DFT results

Task: estimate the DFT-r2SCAN result for MnCoNi6 (C2/m).
Answer: unit cell dimension a 7.812 Å, length of lattice vector b 3.539 Å and lattice parameter c 7.086 Å

Q: What does DFT-r2SCAN give for willemite-II Si3N4?
A: The unit cell dimension a is 6.442 Å.

Q: What does DFT-r2SCAN give for Zn replacing Pt (Zn_Pt) (next to 4 Ag and 8 Pt) in Ag1 Pt6 Zr1 (P4/mmm) (Zn doping level: 16.7%)?
A: The unit cell dimension a is 4.035 Å, the lattice parameter c is 7.758 Å, the average bond length at the dopant site (12 nearest neighbors) is 2.804 Å and the change in cell volume per atom is -0.985 %.

Task: estimate the DFT-r2SCAN result for Al3 Ga2 In1 Sb6 (Pm).
Answer: unit cell dimension a 6.218 Å, length of lattice vector b 4.397 Å and lattice parameter c 13.22 Å

Q: What does DFT-r2SCAN give for Al replacing B (Al_B) (6-fold site) in B3 Ir1 (P6_3/mmc) (1 of 54 replaced)?
A: The unit cell dimension a is 2.953 Å, the lattice parameter c is 9.195 Å, the average bond length at the dopant site (6 nearest neighbors) is 2.082 Å and the change in cell volume per atom is 1.775 %.

Task: estimate the DFT-r2SCAN result for Cr replacing vanadium (Cr_V) in Ba1 O8 S2 V1 (R-3) (1 of 4 replaced).
Answer: unit cell dimension a 4.923 Å, lattice parameter c 22.17 Å, average bond length at the dopant site (6 nearest neighbors) 2.161 Å and change in cell volume per atom 0.370 %

Q: What does DFT-r2SCAN give for Cd replacing Au (Cd_Au) in Au1 Rh2 Y5 (Fmmm) (1 of 4 replaced)?
A: The unit cell dimension a is 10.76 Å, the length of lattice vector b is 10.77 Å, the lattice parameter c is 13.59 Å, the average bond length at the dopant site (10 nearest neighbors) is 3.297 Å and the change in cell volume per atom is 1.071 %.

Task: estimate the r2SCAN+D3(BJ) result for Sb replacing Ta (Sb_Ta) in S4 Sn1 Ta1 (P2_1/m) (1 of 4 replaced).
Answer: unit cell dimension a 5.835 Å, length of lattice vector b 3.605 Å, lattice parameter c 12.64 Å, average bond length at the dopant site (6 nearest neighbors) 2.623 Å and change in cell volume per atom 3.884 %

Q: What does r2SCAN+D3(BJ) give for W2SSe3 (Imm2)?
A: The unit cell dimension a is 3.264 Å, the length of lattice vector b is 25.94 Å and the lattice parameter c is 5.647 Å.

Q: What does DFT-PBEsol give for Mn3 Ni1 (I4/mmm) (remark: doubtful)?
A: The unit cell dimension a is 3.500 Å, the lattice parameter c is 6.883 Å, the D_calc is 8.805 g cm⁻³, the average distance from each atom to its closest neighbor is 2.454 Å and the smallest interatomic separation is 2.454 Å.

Q: What does DFT-r2SCAN give for SrMg2Pd (Cmcm) (remark: doubtful: the k-mesh, or the interpolation on it, may be too coarse)?
A: The unit cell dimension a is 4.360 Å, the length of lattice vector b is 11.37 Å and the lattice parameter c is 8.192 Å.
Experimentally, SrMg2Pd (Cmcm) has a = 4.364 Å (single crystal, single-crystal X-ray diffraction, on the paper's own axes).

Task: estimate the DFT-r2SCAN result for Se replacing Te (Se_Te) in Ag3 Ba1 Te3 (R-3) (1 of 12 replaced).
Answer: unit cell dimension a 7.958 Å, lattice parameter c 24.18 Å, average bond length at the dopant site (4 nearest neighbors) 2.730 Å and change in cell volume per atom -1.275 %